Simulation summary

Crystal & Space group & Theory & Remark & Result & experimental value \\
\hline
AlIBr$_{4}$ & C2/c, no. 15 & rev-vdW-DF2 & - & E$_{f}$ -0.73 eV/atom & - \\
RbPd$_{5}$TlTe$_{2}$ & P4/mmm, no. 123 & DFT (r2SCAN) & - & volume per atom 22.8 Å3/atom & - \\
K$_{4}$Al$_{3}$Si$_{3}$O$_{12}$Cl & P$\bar{4}$3n, no. 218 & DFT (r2SCAN) & without LO-TO splitting & highest optical phonon frequency at Γ 1113 1/cm & - \\
W$_{3}$ReB$_{4}$ & Imm2, no. 44 & DFT (r2SCAN) & - & E$_{f}$ -0.29 eV/atom & - \\
BaPtS$_{6}$ & R$\bar{3}$, no. 148 & DFT (r2SCAN) & - & volumetric mass density 4.97 g/cm³; energy above the lowest-energy combination of other phases 22 meV atom⁻¹; E$_{coh}$ per atom 3.97 eV/atom & - \\
KTlTe$_{3}$ & Imm2, no. 44 & r2SCAN+rVV10 & - & net spin moment 0.00 Bohr magnetons per atom & - \\
LiSrSb & P$\bar{6}$2m, no. 189 & DFT (LDA) & - & net spin moment 0.00 Bohr magnetons per atom & - \\
M'-holmium tantalate & - & DFT (r2SCAN) & - & G 79 GPa; elastic modulus (E) 204 GPa & - \\
NaW$_{4}$O$_{8}$ & I4/m, no. 87 & DFT (r2SCAN) & - & E$_{f}$ -1.97 eV/atom & - \\
Sc$_{2}$GaC MAX phase & - & r2SCAN+rVV10 & - & E$_{f}$ -0.64 eV/atom & - \\
SnNbS2 & P63/mmc & r2SCAN+rVV10, for the best-conducting or the mean polarisation & - & energy of the lowest-lying plasmon mode for the most conducting or the mean polarization 4.00 eV & - \\
Ni2In-type strontium hydride & - & hybrid DFT (HSE06) & - & net spin moment 0.00 Bohr magnetons per atom & - \\
Zn2HfO(PO4)2 & I4cm & HSE06, on the structure from r2SCAN & - & high-frequency dielectric constant (HSE06) 2.84 & - \\
calcium thiogallate (CaGa$_{2}$S$_{4}$) & I$\bar{4}$, no. 82 & DFT (r2SCAN) & - & volumetric mass density 3.14 g/cm³; E$_{coh}$ per atom 4.07 eV/atom & - \\
CdPdF4 & I4/mcm & DFT (r2SCAN) & - & E$_{f}$ -1.93 eV/atom & - \\
2H-LiNbSe$_{2}$ & P6$_{3}$/mmc, no. 194 & HSE06, on the structure from r2SCAN & - & high-frequency dielectric constant (HSE06) 12.63 & - \\
Li2Hf3ON4 & Immm & DFT (r2SCAN) & - & conduction-band effective mass 0.38 m₀ & - \\
Pt$_{3}$HgIn$_{2}$ & P6/mmm, no. 191 & r2SCAN+rVV10 & - & current spin polarization (I$_{maj}$ − I$_{min}$)/(I$_{maj}$ + I$_{min}$) 0.0 %; v$_{F}$ (rms) 8.65 10⁵ m/s; lowest Drude plasma frequency in any crystal direction 3.87 eV; resistivity–mean free path product 14.8 10⁻¹⁶ Ω m²; minimum ρλ over the transport axes 7.9 10⁻¹⁶ Ω m²; product of bulk resistivity and mean free path along the least favourable axis 26.0 10⁻¹⁶ Ω m² & - \\
zinc-blende InSb & F-43m & r2SCAN+rVV10 & - & volume per atom 34.7 Å3/atom & volume 33.98 Å³/atom (diffraction) \\
SnP3 & R-3m & r2SCAN, from the Fermi surface & - & average unscreened plasma frequency 3.68 eV & - \\
Na5Li4Ta3S12 & Pmn21 & DFT (r2SCAN) & without LO-TO splitting & highest optical phonon frequency at Γ 452 1/cm & - \\
Na$_{11}$Te$_{4}$F$_{3}$ & I$\bar{4}$m2, no. 119 & PBEsol, harmonic & - & PBEsol frequency of the lowest zone-center optical mode (imaginary given as negative) 38 1/cm; PBEsol maximum zone-center phonon frequency without the nonanalytic term 286 1/cm; PBEsol-calculated frequency of the lowest-lying cell-doubling phonon (negative for an unstable mode) 19 1/cm; PBEsol frequency of the most unstable phonon mode (negative, or 0 if no mode is unstable) 0 1/cm; PBEsol highest phonon frequency ω$_{max}$ 287 1/cm; PBEsol mean phonon frequency ⟨ω⟩ 145 1/cm & - \\
RhBO$_{3}$ & R$\bar{3}$c, no. 167 & hybrid DFT (HSE06) & - & computed minimum direct energy gap 3.23 eV & - \\
RbAlTe$_{2}$ & I$\bar{4}$m2, no. 119 & r2SCAN+rVV10 & - & net spin moment 0.00 Bohr magnetons per atom & - \\
montroydite (mercury(II) oxide) & - & r2SCAN, averaged at 300 K & - & direction-averaged hole mass 1.37 m₀ & - \\
ScTiMo$_{2}$C$_{4}$ & P$\bar{3}$m1, no. 164 & isotropic Eliashberg theory in r2SCAN & - & superconducting T$_{c}$ within the isotropic approximation to Eliashberg theory 36.4 K & - \\
ThSbTe & P4/nmm, no. 129 & r2SCAN+rVV10 & - & planar-surface α$_{s}$ 55 %; localised surface plasmon Q factor (−ε$_{1}$/ε$_{2}$) for 633 nm light 0.00; optical reflectance for 633 nm light 30 % & - \\
BiAl(BO3)2 & C2, no. 5 & hybrid DFT (HSE06) & - & computed energy gap 5.63 eV & - \\
SrRh$_{2}$Si$_{2}$ & I4/mmm, no. 139 & phonons alone in r2SCAN, at 300 K & - & electronic mean free path ℓ at T = 300 K calculated with r²SCAN 13.1 nm & - \\
aluminum monosulfide (AlS) & P6$_{3}$/mmc, no. 194 & r2SCAN+rVV10 & - & net spin moment 0.00 Bohr magnetons per atom & - \\
δ′-LiAl$_{3}$ & - & DFT (r2SCAN) & - & electron-phonon-coupling-weighted log-average phonon energy 27.0 meV; intrinsic London penetration depth calculated with r²SCAN 26 nm; r2SCAN superconducting coherence length in the clean limit 4497 nm; λ⟨ω²⟩ (r2SCAN) 340 meV² & - \\
Li$_{3}$PdH$_{3}$ & P4/mmm, no. 123 & DFT (r2SCAN) & - & electron-phonon resistivity at 300 K 22.4 μΩ cm & - \\